{"compound": "1T-PtS2", "system": "Pt-site vanadium, with 11.1% vanadium", "experimental value": "undoped PtS2 (P-3m1): band gap = 0.95 eV", "method": "r2SCANh", "remark": "doubtful: the moment doesn't fit the electron count, so bands are partly filled on this k-mesh", "theoretical max. energy gap near EF [eV]": 0.578, "theoretical energy separation between the highest filled and lowest empty states [eV]": 0.000, "net spin magnetic moment per cell [μB]": 2, "largest local spin magnetic moment μ_spin [μB]": 1.763}
{"compound": "orthorhombic Cd4Zn3S7", "space_group": "Imm2, no. 44", "system": "S-site Se (site 1 of 7), with 14.3% selenium", "method": "DD-RSH-CAM", "theoretical max. energy gap near EF [eV]": 2.489, "theoretical energy separation between the highest filled and lowest empty states [eV]": 2.489}
{"compound": "MgSiO3 post-perovskite", "space_group": "Cmcm, no. 63", "experimental value": "MgSiO3 (enstatite, Pbca): band gap = 8.8 eV (300 K, normal-incidence specular reflectance)", "method": "HLE17", "theoretical max. energy gap near EF [eV]": 5.750, "theoretical energy separation between the highest filled and lowest empty states [eV]": 5.750}
{"compound": "Ba2SrIn2As4", "space_group": "P-1", "system": "Sb substituting for As (3-fold site), 1 in 16", "method": "DD-PBE0", "theoretical max. energy gap near EF [eV]": 0.595, "theoretical energy separation between the highest filled and lowest empty states [eV]": 0.595}
{"compound": "Sr2AsI", "space_group": "R-3m", "system": "Ba substituting for Sr, 1 in 14", "method": "HSE", "theoretical max. energy gap near EF [eV]": 2.184, "theoretical energy separation between the highest filled and lowest empty states [eV]": 2.184}
{"compound": "Bi2Al4O9", "space_group": "Pbam", "system": "In substituting for Al (6-fold site), 1 in 8", "method": "evGW@r2SCAN", "theoretical max. energy gap near EF [eV]": 5.122, "theoretical energy separation between the highest filled and lowest empty states [eV]": 5.122}
{"compound": "InMn2GaO6", "space_group": "R3", "method": "HSEsol", "remark": "doubtful", "theoretical max. energy gap near EF [eV]": 1.389}
{"compound": "monoclinic Ba2BiTaO6", "system": "Bi-site Cr, sublattice concentration 1/4", "experimental value": "Ba2BiTaO6 (R-3): band gap = 3.2 eV (film, 40 nm, optical absorption)", "method": "HSE", "theoretical max. energy gap near EF [eV]": 2.645, "theoretical energy separation between the highest filled and lowest empty states [eV]": 2.645, "net spin magnetic moment per cell [μB]": 3, "largest local spin magnetic moment μ_spin [μB]": 2.607}
{"compound": "In4Al3P2As5", "space_group": "P1", "system": "neutral P-on-As antisite (site 4 of 5), 28-atom cell", "method": "DD-RSH-CAM", "theoretical max. energy gap near EF [eV]": 1.437, "theoretical energy separation between the highest filled and lowest empty states [eV]": 1.437}
{"compound": "zinc-blende GaAs", "space_group": "F-43m", "experimental value": "band gap = 1.35 eV (cubic)", "method": "HSE", "theoretical max. energy gap near EF [eV]": 1.369, "theoretical energy separation between the highest filled and lowest empty states [eV]": 1.369}
{"compound": "orthorhombic Fr2MgS2", "space_group": "Ibam, no. 72", "method": "HSE", "theoretical max. energy gap near EF [eV]": 3.148, "theoretical energy separation between the highest filled and lowest empty states [eV]": 3.148}
{"compound": "monoclinic Cs2CaCd2S4", "space_group": "C2/m, no. 12", "system": "neutral vacant S site (3-fold site), supercell of 36 atoms", "method": "BEEF-vdW", "theoretical max. energy gap near EF [eV]": 1.838, "theoretical energy separation between the highest filled and lowest empty states [eV]": 1.838}
{"compound": "CdZn6Te7", "space_group": "R3m", "method": "DFT-LDA", "theoretical max. energy gap near EF [eV]": 0.687, "theoretical energy separation between the highest filled and lowest empty states [eV]": 0.687}
{"compound": "KIBr2", "space_group": "R-3m", "method": "r2SCAN+rVV10", "theoretical max. energy gap near EF [eV]": 2.037, "theoretical energy separation between the highest filled and lowest empty states [eV]": 2.037}
{"compound": "orthorhombic Ag3PSe4", "space_group": "Pmn21, no. 31", "method": "HSE", "theoretical max. energy gap near EF [eV]": 1.309, "theoretical energy separation between the highest filled and lowest empty states [eV]": 1.309}
{"compound": "Te2As2Se", "system": "sheet", "method": "r²SCAN", "theoretical max. energy gap near EF [eV]": 0.935, "theoretical energy separation between the highest filled and lowest empty states [eV]": 0.935}